Simulation summary

| compound | symmetry | method | remark | volume [Å^3/atom] | expt. |
|---|---|---|---|---|---|
| monoclinic TiCl4 (titanium(IV) chloride) | #14 | rev-vdW-DF2 | has imaginary modes | 29.9 | volume 29.62 Å³/atom (150 K, diffraction) |
| hexagonal Ru (ruthenium metal) | #194 | RPBE | - | 14.0 | - |
| tetragonal Nb3Si2 | #127 | rev-vdW-DF2 | - | 15.9 | - |
| rhombohedral ZrCl (zirconium monochloride) | #166 | rev-vdW-DF2 | - | 22.6 | volume 22.37 Å³/atom (diffraction) |
| W2C | Pbcn | rev-vdW-DF2 | - | 12.5 | - |
| tetragonal Al2Zr3 | #136 | rev-vdW-DF2 | - | 20.3 | - |
| orthorhombic Ta2P | #58 | rev-vdW-DF2 | - | 15.8 | - |
| triclinic CuP10 | #2 | rev-vdW-DF2 | - | 20.3 | - |